Simulation summary

compound & symmetry & system & measured & functional & remark & result \\
\hline
ordered InTe$_{0.25}$Se$_{0.25}$S$_{0.5}$ & #156 & - & - & DFT-LDA & doubtful: it includes the strain energy of another functional's geometry & formation energy -0.5 eV/atom \\
CsCl-type CoFe & - & - & - & GGA-PBE & doubtful: it includes the strain energy of another functional's geometry & formation energy -0.1 eV/atom \\
LaPtInSi$_{2}$ & #25 & under uniaxial strain of +2% in the [100] direction & - & PET-OMat-S (machine-learned potential) & - & energy relative to the unstrained cell 2.336 meV/atom; uniaxial stress, positive in tension 1.781 GPa \\
CdI2-type TiTe$_{2}$ & - & - & - & DFT-LDA & - & density of states within about 0.2 eV of the Fermi level 0.466 states/eV per atom; mean Fermi velocity 4.662 10⁵ m/s \\
BiCuSO & #129 & at the lattice parameters of BiCuSeO & - & DFT-LDA & doubtful: the gap is so narrow that the bands may be inverted & hole mass (harmonic mean over directions) 0.748 m_e \\
BN & - & sheet & - & PET-OMat-S+D3(BJ) (machine-learned potential) & - & lowest optical phonon at the zone centre (negative if imaginary) 784.4 cm⁻¹ \\
Zr$_{2}$SnPtS$_{8}$ & #12 & C2/m-ordered, unlike-pair fraction 67% & - & PET-OMat-S (machine-learned potential) & - & volume 23 Å³/atom \\
Ga$_{2}$NP & #164 & - & - & rVV10 & - & density of states within about 0.2 eV of the Fermi level 0.274 states/eV per atom \\
Ga$_{6}$PAs$_{5}$ & #8 & - & - & WC & - & calculated band gap 0.3 eV \\
Zr$_{2}$CoAuSn$_{2}$ & #160 & - & - & GGA-PBEsol & - & bulk modulus 132 GPa \\
Cu$_{2}$CdSnTe$_{4}$ & #121 & - & highest zone-centre phonon 196 cm⁻¹ (powder, Raman) & PET-OMat-S+D3(BJ) (machine-learned potential) & without LO-TO splitting & highest zone-center phonon frequency 190 cm-1 \\
ReO3-type ScF$_{3}$ & - & - & - & GW (G0W0@PBEsol) & - & calculated smallest direct gap 11.30 eV \\
NaFeN & #186 & under biaxial strain of +0.5% in the (10-10) plane & - & PET-OMat-S+D3(BJ) (machine-learned potential) & - & volume 13 Å³/atom \\
MgZnO2 & P3m1 & +3% biaxial strain in the (0001) plane, other dimensions held & - & CHGNet 0.3.0 (machine-learned potential) & - & energy relative to the unstrained cell 17.46 meV/atom; mean in-plane stress, positive in tension 7.164 GPa \\
CdCl2 & R-3m & - & - & PBE+D3(BJ) & doubtful & birefringence (extraordinary less ordinary index) -0.175 \\
Cu & Fm-3m & +1.5% biaxial strain in the (110) plane & - & PET-OMAD-S (machine-learned potential) & - & energy relative to the unstrained cell 4.037 meV/atom; mean in-plane stress, positive in tension 3.745 GPa \\
ordered Hf$_{0.75}$Zr$_{0.25}$S$_{0.75}$Se$_{1.25}$ & #156 & - & - & GGA-PBE & - & calculated smallest direct gap 1.111 eV \\
Ga4TeSe2S & R3m & +4.5% biaxial strain in the (0001) plane & - & PBE+D3(BJ) & - & volume 26 Å³/atom \\
LaCd4 & I4/mmm & +1.8% shear strain between [100] and [001] & - & r2SCAN meta-GGA & - & calculated band gap 0.0 eV \\
NaFeO$_{2}$ & #12 & under uniaxial strain of -1% in the [001] direction & unstrained NaFeO2 (R-3m): saturation moment per atom 1.25 μB (in a saturating field, pulsed-field magnetization to 25 T) & r2SCAN meta-GGA & - & net magnetic moment 0.0 μB/atom \\
Ba$_{2}$Co$_{3}$P$_{4}$ & #72 & - & - & GGA-PBE & - & formation energy -0.8 eV/atom \\
cubic perovskite YAlO$_{3}$ & - & - & - & SevenNet-0 (machine-learned potential) & without LO-TO splitting & highest zone-center phonon frequency 781 cm-1 \\
cubic Laves phase SrAl$_{2}$ & - & - & - & GGA-PBEsol & - & density of states within about 0.2 eV of the Fermi level 0.512 states/eV per atom \\
zinc-blende CdTe & F-43m & -1.5% uniaxial strain along [111] & - & GGA-PBE & - & lowest optical phonon at the zone centre (negative if imaginary) 131.2 cm⁻¹ \\
PbSiC$_{2}$ & #115 & - & - & MACE-MPA-0 (machine-learned potential) & - & formation energy 0.6 eV/atom \\
hexagonal Co2Ge & P63/mmc & - & - & GGA-PBE & - & density of states within about 0.2 eV of the Fermi level 1.066 states/eV per atom \\
Ga2AsBi & R3m & - & - & GGA-PBEsol & - & formation energy -0.1 eV/atom \\
Si$_{2}$C & #227 & - & - & GGA-PBEsol & - & bulk modulus 122 GPa \\
double perovskite MgLa$_{2}$TiO$_{6}$ & - & P = 12 GPa & - & vdW-DF2 & - & hole mass (harmonic mean over directions) 1.166 m_e \\
Ag$_{3}$Ga & #221 & - & - & DFT-LDA & - & volume 16 Å³/atom \\
ordered Cd$_{2}$MnSe$_{1.5}$Te$_{1.5}$ & #6 & under biaxial strain of -1.2% in the (001) plane & - & GGA-PBE & - & volume 31 Å³/atom \\
CoNi$_{2}$Cu & #65 & - & - & GGA-PBEsol & - & net magnetic moment 0.7 μB/atom \\